DFT results

## In4NAs3 in R3m, #160
DFT-PBEsol results
DOS within ~0.2 eV of E_F: 0.105 states/eV per atom

## SrPbF6 in R-3
r²SCAN0 results
mean atomic volume: 21.1 Å3/atom
experiment: SrPbF6 (P42/mmc): volume = 15.20 Å³/atom (diffraction)

## ZrZnGe2 in P4/nmm
DFT-PBEsol results
remark: doubtful
DOS within ~0.2 eV of E_F: 0.215 states/eV per atom

## SrY2O4 (strontium yttrium oxide) in Fd-3m, #227
PET-MAD-S 1.6+D3(BJ) (machine-learned potential) results
remark: without LO-TO splitting
highest-frequency Γ mode without LO–TO splitting: 566 cm⁻¹

## CdMg3O4 in R-3m
WC results
calculated smallest valence-to-conduction band gap at the same k-point: 2.388 eV

## ordered Ba0.5Ca0.5AgAs in P-3m1, #164, ε_biax = +2% in the (11-20) plane
DFT-HSE06 results
calculated smallest valence-to-conduction band gap at the same k-point: 0.310 eV
strain energy: 5.979 meV/atom
average in-plane normal stress (+ tensile, − compressive): 1.848 GPa

## ordered In0.75Ga0.25Se0.75S0.25 in Cm, #8, +1.5% [001] uniaxial strain, lateral dimensions fixed
HSE06+D3(BJ) results
lowest ω_opt(Γ) (< 0 if imaginary): 45.27 cm⁻¹

## TaIr in Pnma
DFT-PBEsol results
polycrystalline shear wave velocity: 2.220 km/s
Θ_D (elastic): 295.1 K